Simulation summary

Ga3Al3As2Sb4 [#21] by DFT-LDA => formation energy referenced to the I-4m2 phases of Ga3AsSb2 and Al3AsSb2 3.681 meV/atom, harmonic average of the effective mass of holes over crystal directions 0.117 m₀
WTiO5 [#31], (100)-oriented surface, 9.5 Å film by PET-OMAD-S (machine-learned potential) => specific surface energy 0.78 J/m2
Al11W2Ti3 [#99], Sn-for-Al substitution (Sn_Al) (site 1 of 7), 9.09% Sn by GGA-PBE => D(E) averaged from about 0.4 eV below to about 0.4 eV above EF 0.461 states/eV per atom
YSeH [#187], (11-20)-oriented surface, 7.6 Å film by GGA-PBEsol => valence band maximum below the vacuum level 4.93 eV
β-Si3N4, (0001)-oriented surface, 4.4 Å film by HSE06@PBE => calculated minimum direct energy gap 2.753 eV; vs lab value: bulk Si3N4 (Fd-3m): band gap = 4.85 eV (powder, soft X-ray emission and absorption)
FeLiAs [#129], (100)-oriented surface, 3.8 Å film by GGA-PBE => D(E) averaged from about 0.2 eV below to about 0.2 eV above EF 0.490 states/eV per atom, DOS spin polarization near EF 16.66 %, highest spin moment of any atom 2.061 Bohr magnetons
MoSeTe [#6] by PBE+D3(BJ) => mean interlayer d-spacing 6.719 Å
ordered Na0.5Li0.5C [#44], (100)-oriented surface, 4.1 Å film by GGA-PBE => ⟨dNN⟩ 1.805 Å, z_max − z_min of the slab's atomic positions 2.513 Å, minimum nearest-neighbour distance 1.262 Å
InN [#216] by PBEsol+D3 (remark: doubtful) => G_VRH 44.25 GPa, Young's modulus (Voigt–Reuss–Hill average) 119.1 GPa, elastic constant C11 159.7 GPa, elastic constant C12 112.9 GPa, elastic constant C44 67.64 GPa, νH 0.345
zinc-blende CdO, neutral native Cd interstitial (Cd_i), 32-atom cell by GGA-PBE => largest host-atom relaxation distance 0.246 Å
Mg2InGa3O8 [R-3m] by SevenNet-l3i5 (machine-learned potential) => atomic volume 11.4 Å^3/atom
Ta2O5, film, in (010) orientation,, about 13 Å thick by WC => calculated minimum direct energy gap 1.721 eV
Ge3Si5 [R3m] by rev-vdW-DF2 => calculated maximum gap around the Fermi energy 0.441 eV, calculated energy separation between the highest filled and lowest empty states 0.441 eV
Mn2Na6C2AsPO14 [#6] by r2SCAN meta-GGA => net magnetization 0.38 μB/atom
BiLi3 [#194], (0001)-oriented surface, 12.8 Å film by PET-MAD-S 1.6 (machine-learned potential) => specific surface energy 0.39 J/m2
ordered In0.5Ga0.5P [#31], neutral Ga on the P site (Ga_P) (next to 3 Ga and 1 In), under -2.25% of biaxial strain in the (001) plane, 32-atom cell, from the pure elements by SevenNet-0 (machine-learned potential) => ΔEf 1.30 eV
Zr3TeS2 [#155] by r2SCAN meta-GGA => atomic volume 20.2 Å^3/atom
SbSeI [#62], neutral F interstitial defect (F_i), 24-atom cell by r2SCAN+D3(BJ) => largest host-atom relaxation distance 0.508 Å
ordered Ga0.5Al0.5As [#8], (010)-oriented surface, 8.0 Å film by GGA-PBEsol => calculated energy gap 1.00 eV
NiPdSi2 [#11] by MACE-MPA-0 (machine-learned potential) (remark: without LO-TO splitting) => highest phonon wavenumber at q = 0 (without LO–TO splitting) 352 cm^-1
Ge3HfSi2N8 [#5] by DFT-LDA => D_calc 6.150 g/cm3, ⟨dNN⟩ 1.768 Å, lattice parameter a 9.614 Å, b 6.575 Å, lattice constant c 6.549 Å, ∠(a, c) of the conventional cell 132.6 degrees
trigonal Te [#152], neutral O interstitial defect (O_i), 27-atom cell, from the pure elements by r2SCAN+rVV10 (remark: doubtful: it includes the strain energy of another functional's geometry) => ΔEf -0.59 eV
Ru [#63] by PET-MAD-S 1.6 (machine-learned potential) => atomic volume 13.5 Å^3/atom; vs lab value: Ru (P63/mmc): volume = 13.55 Å³/atom (diffraction)
ordered Sn0.2Ge0.8Te [#8], (010)-oriented surface, 8.4 Å film by GGA-PBEsol => specific surface energy 0.33 J/m2
Cd3ZnSSeTe2 [#25] by GGA-PBE => harmonic average of the effective mass of holes over crystal directions 0.147 m₀, G_VRH 16.31 GPa, Young's modulus (Voigt–Reuss–Hill average) 43.49 GPa, Γ-point frequency of the computational cell's topmost phonon branch 248.5 cm^-1, formation energy referenced to the Pmm2 phases of Cd4SSeTe2 and Zn4SSeTe2 6.466 meV/atom, νH 0.334
sinoite (Si2N2O) by HSE06 hybrid DFT => calculated energy gap 6.71 eV
GeSi2 [#2], neutral Si on the Ge site (Si_Ge) (next to 1 Ge and 3 Si), 24-atom cell by HSE06@PBE => calculated maximum gap around the Fermi energy 1.106 eV, calculated energy separation between the highest filled and lowest empty states 1.106 eV
TiMoGe2Si2 [C2], (100) surface, 6.3 Å film by vdW-DF-cx => D(E) averaged from about 0.2 eV below to about 0.2 eV above EF 0.683 states/eV per atom
Sc6B2TlSn [#225] by PET-OMat-S (machine-learned potential) => atomic volume 20.4 Å^3/atom
VTaIn2O8 [#38] by SCAN (remark: doubtful: it includes the strain energy of another functional's geometry) => formation energy referenced to the Cmcm phases of InVO4 and InTaO4 7.897 meV/atom
NaCu2 [Fd-3m], Pb substituting for Na, 1 in 8 by DFT-LDA (remark: doubtful: it includes the strain energy of another functional's geometry) => substitutional energy -0.19 eV
ordered In0.25Ga0.75As [#8], (010)-oriented surface, 4.1 Å film by GGA-PBEsol => EA 3.56 eV